Computed values

MoCoB in Pnma by r²SCAN => total e–ph coupling constant 0.12, partial λ of the lowest three phonon branches relative to λ_tot 9 %, critical temperature for superconductivity 0.00 K, T_c (anisotropic) 0.00 K, renormalized Sommerfeld coefficient γ_0(1 + λ_ep) 1.6 mJ/(K² mol of formula units), total density of states at E_F (spin up + spin down) 0.20 per eV per atom
Er3Ni6Al2 in Im-3m by r²SCAN => total e–ph coupling constant 0.32, partial λ of the lowest three phonon branches relative to λ_tot 6 %, superconducting T_c without 4f moments 0.00 K, T_c (anisotropic gap, no 4f moments) 0.00 K, renormalized Sommerfeld coefficient γ_0(1 + λ_ep) 18 mJ/(K² mol of formula units), total density of states at E_F (spin up + spin down) 0.52 per eV per atom
Heusler Ru2TiGa in Fm-3m by r²SCAN => total e–ph coupling constant 0.49, partial λ of the lowest three phonon branches relative to λ_tot 33 %, critical temperature for superconductivity 1.4 K, T_c (anisotropic) 1.9 K, superconducting transition temperature from the McMillan formula 1.6 K, Allen–Dynes T_c 1.6 K
HfGe in Fm-3m by r²SCAN => total e–ph coupling constant 0.22, partial λ of the lowest three phonon branches relative to λ_tot 58 %, critical temperature for superconductivity 0.00 K, T_c (anisotropic) 0.00 K, renormalized Sommerfeld coefficient γ_0(1 + λ_ep) 1.2 mJ/(K² mol of formula units), total density of states at E_F (spin up + spin down) 0.22 per eV per atom
BaRh2P2 in I4/mmm by r²SCAN => total e–ph coupling constant 0.54, partial λ of the lowest three phonon branches relative to λ_tot 26 %, critical temperature for superconductivity 1.7 K, T_c (anisotropic) 2.2 K, superconducting transition temperature from the McMillan formula 2.1 K, Allen–Dynes T_c 2.1 K; vs measured: superconducting temperature = 1 K (by resistivity and heat capacity, on single crystals)
Ag3BiSe4 in I-42m by PBEsol with spin–orbit coupling => total e–ph coupling constant 0.60, partial λ of the lowest three phonon branches relative to λ_tot 33 %, critical temperature for superconductivity 0.84 K, T_c (anisotropic) 0.88 K, superconducting transition temperature from the McMillan formula 1.0 K, Allen–Dynes T_c 1.0 K
Mg2Rh4AlGe in P4/mmm by r²SCAN => total e–ph coupling constant 0.06, partial λ of the lowest three phonon branches relative to λ_tot 26 %, critical temperature for superconductivity 0.00 K, T_c (anisotropic) 0.00 K, renormalized Sommerfeld coefficient γ_0(1 + λ_ep) 3.7 mJ/(K² mol of formula units), total density of states at E_F (spin up + spin down) 0.19 per eV per atom
Fe6CoGe in P4/mmm by PBEsol => minority-spin electron-phonon coupling constant λ 0.59, electron–phonon transport coupling constant λ_tr for minority-spin carriers 0.61
YNiP in P63/mmc by r²SCAN => total e–ph coupling constant 0.32, partial λ of the lowest three phonon branches relative to λ_tot 14 %, critical temperature for superconductivity 0.00 K, T_c (anisotropic) 0.00 K, renormalized Sommerfeld coefficient γ_0(1 + λ_ep) 4.6 mJ/(K² mol of formula units), total density of states at E_F (spin up + spin down) 0.49 per eV per atom